GFN1-xTB (tight binding) predicts that wolfram in Fm3̄m (remark: doubtful: the cell is unstable against strain in DFT) has a bulk modulus B of 287 GPa. Experiment gives W (Im-3m) a bulk modulus of 307 GPa.
PBE predicts that Li₃Au in Fm3̄m has an atomic volume of 15.5 Å³ per atom. Experiment gives it a volume of 15.64 Å³/atom (diffraction).
GW (G0W0@PBE) gives PbSrTi2O6 in P4mm a calculated E_g (direct) of 3.944 eV.
r2SCAN gives rock-salt AgBr in Fm-3m (at 1.5 GPa) an atomic volume of 23.5 Å³ per atom. Experiment gives AgBr (Fm-3m) at ambient pressure a volume of 24.04 Å³/atom (diffraction).
PBE predicts that Ni₂Mo in P6₃/mmc (remark: doubtful) has a crystal density of 9.620 g/cm3.
PET-OMat-S (machine-learned potential) predicts that Na₂Al₂SiSn in P4mm has a formation energy of -0.11 eV per atom.
HSE03 gives ScSbSe2Te in R3m a calculated E_g (direct) of 1.360 eV.
PBE gives a sheet of Zr₂Se₃Te (on the lattice of Mo2Se3Te) (remark: doubtful) an E_vac − E_F of 4.81 eV.
PBE gives LaBiAl₂O₆ in I4̄2m (remark: doubtful) a directionally averaged hole effective mass (harmonic mean) of 1.316 mₑ.
PBE gives Sn₃SiO₈ in Cmmm (+3% uniaxial strain along [001]) a unit cell dimension a of 6.525 angstrom, a cell parameter along the b axis of 6.570 angstrom, a cell parameter along the c axis of 6.416 angstrom, a crystal density of 6.185 g/cm3, an average nearest-neighbor distance ⟨d_NN⟩ of 1.932 angstrom and a min. O–1NN distance of 1.835 angstrom.
PBE gives TiAl in I41/amd an atomic volume of 16.4 Å³ per atom.
PBE predicts that RuIn₃ in P4₂/mnm (+3% uniaxial strain along [110]) has a mean ε_trans of -0.881 %.
PET-OMat-S (machine-learned potential) predicts that Cd₃SeTe₂ in P3̄m1 has an atomic volume of 27.1 Å³ per atom.
PBEsol gives LiLaIn₆ in P4/mmm (remark: doubtful: the k-mesh, or the interpolation on it, may be too coarse) an atomic volume of 24.2 Å³ per atom.
Stillinger-Weber (force field) gives Cd₂HgS₂Se in P3m1 (+1.6% biaxial strain in the (0001) plane) an E_strain of 4.762 meV/atom and a half-trace of the in-plane stress tensor (compression negative) of 1.810 GPa.
MACE-MPA-0 (machine-learned potential) predicts that NaLiTaNbO₆ in C2 has an atomic volume of 13.5 Å³ per atom.
PBE gives Ga₂AlAs₃ in Imm2 (-0.8% uniaxial strain along [010]) a unit cell dimension a of 4.067 angstrom, a cell parameter along the b axis of 12.09 angstrom, a cell parameter along the c axis of 5.756 angstrom, a crystal density of 4.592 g/cm3, an average nearest-neighbor distance ⟨d_NN⟩ of 2.478 angstrom and a min. Ga–1NN distance of 2.481 angstrom.
MACE-MPA-0 (machine-learned potential) predicts that VTiSi₂ in Pmmm has a G_VRH of 57.94 GPa and a Young's modulus E in the Hill approximation of 154.1 GPa.
r2SCAN gives cinnabar (HgS) in P3221 (remark: doubtful) an electron effective mass of 0.62 mₑ. Experimentally, HgS (β, F-43m) has an electron mass of 0.028 m_e.
PBEsol gives Zn₂PI in R3m an electron effective mass of 0.16 mₑ.
MACE-MPA-0 (machine-learned potential) gives Cd₂InC in Cmcm a formation energy of 0.84 eV per atom.
PBE gives CsTlHfF6 in P3m1 a directionally averaged hole effective mass (harmonic mean) of 2.640 mₑ.
MACE-MPA-0 (machine-learned potential) predicts that Ga₃PSb₂ in I4̄m2 (on the lattice of Ga3AsSb2) has a bulk modulus B of 46 GPa.
PET-MAD-S 1.6 (machine-learned potential) gives Tl₃ClBr₂ in P6̄m2 (+2.4% biaxial strain in the (0001) plane) an E_strain of 2.824 meV/atom and a half-trace of the in-plane stress tensor (compression negative) of 0.514 GPa.
PBEsol gives a sheet of gallium monosulfide (on the lattice of GaSe) an electron affinity of 4.54 eV.
MACE-MPA-0 (machine-learned potential) gives SnSi₃Ge₄ in P4̄3m (+1% biaxial strain in the (001) plane) (remark: without LO-TO splitting) a highest phonon wavenumber at q = 0 (without LO–TO splitting) of 295 cm-1.
WC gives LaFeO₂S in P4/mmm a mean density of states in a window of roughly ±0.2 eV centred on E_F of 0.534 states/eV per atom, a spin polarisation of the electronic states near the Fermi level of -56.38 % and a maximum local spin moment of 2.861 μB.
HSE06 predicts that Zn₂SeTe in Pmc2₁ has a calculated E_g of 1.96 eV. As measured, ZnSe0.5Te0.5 (alloy, F-43m) has a band gap of 2.3 eV.
PBEsol predicts that germanium(IV) oxide in C222₁ (+1% biaxial strain in the (001) plane) has an atomic volume of 16.6 Å³ per atom. As measured, unstrained GeO2 (P42/mnm) has a volume of 9.21 Å³/atom (diffraction).
LDA predicts that Y₂GaInN₄ in Cm (remark: doubtful: it includes the strain energy of another functional's geometry) has a formation energy of -1.05 eV per atom.
PBE gives CdI2-type rhodium ditelluride (-2.4% biaxial strain in the (0001) plane) (remark: without LO-TO splitting) a highest phonon wavenumber at q = 0 (without LO–TO splitting) of 185 cm-1.
MACE-MPA-0 (machine-learned potential) predicts that PdCd₃ in Pm3̄m (on the lattice of PdAu3) has a bulk modulus B of 131 GPa.